Within DFT-PBEsol, hexagonal Au3Co3Sn2 [P-6m2, No. 187] is found to have a density of states within about 0.2 eV of the Fermi level of 1.114 states/eV per atom, a spin polarisation near the Fermi level of -59.65 % and a largest spin moment on one atom of 1.130 μB. rhombohedral BaNb3O6 [R3m, No. 160] was studied in DFT-PBE, where its density of states within about 0.2 eV of the Fermi level equals 0.370 states/eV per atom. Within DFT (LDA), monoclinic CoOsSb4 [P2/m, No. 10] (+2% isotropic strain within the (001) plane) (remark: doubtful) is found to have a density of states within about 0.2 eV of the Fermi level of 0.215 states/eV per atom. orthorhombic Co5Ru3 [Pmm2, No. 25] (+1.5% isotropic strain within the (010) plane) was studied in DFT (LDA), where its density of states within about 0.2 eV of the Fermi level equals 1.544 states/eV per atom, its energy relative to the unstrained cell equals 9.996 meV/atom and its mean in-plane stress, positive in tension equals 9.508 GPa. Within DFT-PBE, CaCu5-type Co5La (under biaxial strain of +1.5% in the (0001) plane, other dimensions fixed) is found to have a density of states within about 0.2 eV of the Fermi level of 1.734 states/eV per atom, a spin polarisation near the Fermi level of -81.36 %, a largest spin moment on one atom of 1.534 μB, an energy relative to the unstrained cell of 5.144 meV/atom and a mean in-plane stress, positive in tension of 3.681 GPa. Experimentally, unstrained Co5La (P6/mmm) has an ordered moment of 1.76 μB (for Co, 293 K, time-of-flight neutron powder diffraction). Within DFT-r2SCAN, hexagonal CrN2Nb [P-6m2, No. 187] (remark: not the ground state) is found to have a density of states within about 0.2 eV of the Fermi level of 0.574 states/eV per atom, a mean Fermi velocity of 2.709 10⁵ m/s, a spin polarisation near the Fermi level of 24.26 % and a largest spin moment on one atom of 1.658 μB. TaSi4C5 [P3m1] (+1.5% biaxial strain in the (0001) plane, other dimensions held) was studied in rev-vdW-DF2, where its density of states within about 0.2 eV of the Fermi level equals 0.259 states/eV per atom. Within DFT (LDA), α-OSn [P4/nmm, No. 129] (+0.8% isotropic strain within the (001) plane) is found to have a density of states within about 0.2 eV of the Fermi level of 0.039 states/eV per atom, an energy relative to the unstrained cell of 1.196 meV/atom and a mean in-plane stress, positive in tension of 1.494 GPa. monoclinic Ag2In2Si [Cm, No. 8] was studied in DFT-PBEsol (remark: doubtful: the k-mesh, or the interpolation on it, may be too coarse), where its density of states within about 0.2 eV of the Fermi level equals 0.366 states/eV per atom. hexagonal LaZn2 [P6/mmm, No. 191] was studied in DFT (LDA), where its density of states within about 0.2 eV of the Fermi level equals 0.750 states/eV per atom and its mean Fermi velocity equals 4.408 10⁵ m/s. shandite-type Ni3S2Sn2 was studied in DFT (LDA), where its density of states within about 0.2 eV of the Fermi level equals 0.485 states/eV per atom. rhombohedral As2CaPd4Zr [R-3m, No. 166] (2 GPa) was studied in DFT-PBEsol, where its density of states within about 0.2 eV of the Fermi level equals 0.165 states/eV per atom. Ga4P3Bi [P-4m2] was studied in rev-vdW-DF2 (remark: doubtful), where its density of states within about 0.2 eV of the Fermi level equals 0.043 states/eV per atom. ZrVSe2Te2 [Pm] (+4.5% shear strain between [010] and [001]) was studied in DFT (LDA), where its density of states within about 0.2 eV of the Fermi level equals 0.578 states/eV per atom, its spin polarisation near the Fermi level equals 57.88 % and its largest spin moment on one atom equals 1.542 μB. Within rev-vdW-DF2, hexagonal NbS4W [P-6m2, No. 187] (-1.6% isotropic strain within the (0001) plane) is found to have a density of states within about 0.2 eV of the Fermi level of 0.420 states/eV per atom, an energy relative to the unstrained cell of 8.489 meV/atom and a mean in-plane stress, positive in tension of -4.498 GPa. Within DFT-PBE, hexagonal BrMoSb [P-6m2, No. 187] is found to have a density of states within about 0.2 eV of the Fermi level of 1.062 states/eV per atom. Within r²SCAN+rVV10, orthorhombic Si4TiVZr2 [Pmm2, No. 25] is found to have a density of states within about 0.2 eV of the Fermi level of 0.473 states/eV per atom. Within PW91, hexagonal Al3Zr4 [P6/mmm, No. 191] (-1.2% isotropic strain within the (0001) plane) is found to have a density of states within about 0.2 eV of the Fermi level of 0.544 states/eV per atom. monoclinic MoPtTe4 [P2/m, No. 10] was studied in r²SCAN+rVV10, where its density of states within about 0.2 eV of the Fermi level equals 0.603 states/eV per atom. orthorhombic CRe2SiY [Cmcm, No. 63] (+0.75% uniaxial deformation along [100]) was studied in DFT-PBE, where its density of states within about 0.2 eV of the Fermi level equals 0.423 states/eV per atom. Within DFT (LDA), WSiC2 [Pmn21] (+2.25% biaxial strain in the (010) plane, other dimensions held) is found to have a density of states within about 0.2 eV of the Fermi level of 0.454 states/eV per atom. Within DFT (LDA), hexagonal NbSe2 [P6_3/mmc, No. 194] is found to have a density of states within about 0.2 eV of the Fermi level of 0.835 states/eV per atom. Within DFT-PBEsol, trigonal CSi3 [P3m1, No. 156] (+2.4% isotropic strain within the (0001) plane) is found to have a density of states within about 0.2 eV of the Fermi level of 0.098 states/eV per atom. tetragonal O6PbSc2Sr [P4/mmm, No. 123] (2 GPa) was studied in DFT-r2SCAN, where its density of states within about 0.2 eV of the Fermi level equals 0.958 states/eV per atom. orthorhombic AlO6Sb2Ti [Pmm2, No. 25] was studied in DFT (LDA), where its density of states within about 0.2 eV of the Fermi level equals 0.245 states/eV per atom, its spin polarisation near the Fermi level equals 42.43 % and its largest spin moment on one atom equals 0.410 μB. δ-NTi (+1.5% isotropic strain within the (001) plane) was studied in AM05, where its density of states within about 0.2 eV of the Fermi level equals 0.415 states/eV per atom, its mean Fermi velocity equals 7.171 10⁵ m/s, its energy relative to the unstrained cell equals 8.844 meV/atom and its mean in-plane stress, positive in tension equals 9.966 GPa. Within optB88-vdW, tetragonal CuS [P4_2/mmc, No. 131] is found to have a density of states within about 0.2 eV of the Fermi level of 0.406 states/eV per atom and a mean Fermi velocity of 5.967 10⁵ m/s. monoclinic B8CrW [C2/m, No. 12] (-3% isotropic strain within the (100) plane) was studied in DFT-PBE, where its density of states within about 0.2 eV of the Fermi level equals 0.101 states/eV per atom, its energy relative to the unstrained cell equals 30.78 meV/atom and its mean in-plane stress, positive in tension equals -21.06 GPa. Ni3CuBi2 [P-6m2] was studied in AM05, where its density of states within about 0.2 eV of the Fermi level equals 0.622 states/eV per atom. Within DFT (LDA), tetragonal Fe2MnNi [P4/mmm, No. 123] (-1% uniaxial deformation along [001]) (remark: doubtful) is found to have a density of states within about 0.2 eV of the Fermi level of 1.346 states/eV per atom, a mean Fermi velocity of 2.828 10⁵ m/s, a spin polarisation near the Fermi level of -2.70 %, a largest spin moment on one atom of 1.185 μB, an energy relative to the unstrained cell of 0.750 meV/atom and a uniaxial stress, positive in tension of -2.504 GPa. rock-salt SeY was studied in DFT-PBEsol, where its density of states within about 0.2 eV of the Fermi level equals 0.506 states/eV per atom and its mean Fermi velocity equals 8.378 10⁵ m/s. Ru2PtNi [Pmmm] was studied in DFT-PBEsol, where its density of states within about 0.2 eV of the Fermi level equals 1.431 states/eV per atom and its mean Fermi velocity equals 2.985 10⁵ m/s.